We ran DFT-PBEsol on Bi$_2$GeO$_5$ [Cmc2$_1$, no. 36] (+1% equibiaxial strain in (100)) and found that its volume per atom is 14.6 Å3/atom. In experiments on unstrained Bi2GeO5 (Cmc21), the volume is 14.46 Å³/atom (diffraction).

We ran DFT-r2SCAN on Ag4CuCl5 [R3m] (remark: doubtful: it relaxed to a cell whose proportions differ from the given one's by over 8%) and found that its volume per atom is 24.4 Å3/atom.

When Rb$_2$MnBr$_4$ [I4/mmm, no. 139] is calculated with DFT (LDA) (remark: not the ground state), the largest local magnetic moment (spin contribution) is 4.285 μB.

When C$_4$H$_{20}$Cl$_6$Ir$_2$O$_6$ [P$\bar{1}$, no. 2] (pressure: 2 GPa) is calculated with rVV10 (remark: doubtful), the hole effective mass (harmonic mean over directions) is 5.470 mₑ.

When CuAl2-type AgIn$_2$ ([001] axis strained uniaxially by -1.5%) is calculated with DFT-r2SCAN, the near-Fermi-level density of states (DOS, window half-width ≈ 0.2 eV) is 0.386 states/eV per atom.

When SrWO$_4$ [I4$_1$/amd, no. 141] (using the BaWO$_4$ cell parameters) is calculated with DFT-PBEsol, the K$_0$ is 30 GPa. Measurements on unstrained SrWO4 (scheelite, I41/a) find a bulk modulus of 63 GPa (powder, ADXRD in diamond-anvil cell).

When LiFeN [Pmn2$_1$, no. 31] is calculated with SevenNet-0 (machine-learned potential), the lowest optical-branch frequency at the BZ center (negative for an imaginary mode) is 104.4 cm-1.

We ran r2SCAN+rVV10+SOC on C$_{12}$H$_{12}$N$_2$Te$_2$ [P$\bar{1}$, no. 2] ([001] axis strained uniaxially by +2.4%) and found that its calculated direct band gap is 1.532 eV.

We ran PET-OMat-S (machine-learned potential) on PbAs [P6$_3$/mmc, no. 194] (remark: doubtful: it includes the strain energy of another functional's geometry) and found that its enthalpy of formation is 0.12 eV/atom.

We ran DFT-HSE06 on HgZn$_4$S$_3$Se$_2$ [Imm2, no. 44] (-1.2% equibiaxial strain in (100)) and found that its calculated direct band gap is 2.089 eV, its energy difference ΔE with respect to the unstrained lattice is 2.614 meV atom⁻¹ and its average of the two in-plane principal stresses (tension taken as positive) is -1.482 GPa.

When Ta2MoWSi2C6 [Cm] (+2.4% biaxial strain in the (001) plane) is calculated with SevenNet-l3i5 (machine-learned potential), the energy difference ΔE with respect to the unstrained lattice is 10.93 meV atom⁻¹ and the average of the two in-plane principal stresses (tension taken as positive) is 5.712 GPa.

When V$_5$In [Cmmm, no. 65] is calculated with DFT-PBEsol, the Debye temperature from elastic constants is 443.3 K.

When PbGe$_5$ [P2$_1$/m, no. 11] is calculated with DFT-r2SCAN, the mean bond length between the Pb site and its 4 nearest neighbours is 2.683 Å.

We ran DFT-HSE06 on La$_8$Sb$_3$As$_2$S$_3$ [C2/m, no. 12] ([001] axis strained uniaxially by -1%) and found that its near-Fermi-level density of states (DOS, window half-width ≈ 0.4 eV) is 0.299 states/eV per atom, its energy difference ΔE with respect to the unstrained lattice is 0.819 meV atom⁻¹ and its applied uniaxial stress (σ > 0 for tension) is -0.864 GPa.

When In3Al2N2As3 [R3m] is calculated with MACE-MPA-0 (machine-learned potential), the enthalpy of formation is -0.16 eV/atom.

We ran r2SCAN+D3(BJ) on Se [C2/m, no. 12] (pressure: 8 GPa) (remark: doubtful: the k-mesh, or the interpolation on it, may be too coarse) and found that its relative enthalpy ΔH vs. the R$\bar{3}$m polymorph is 14.09 meV atom⁻¹.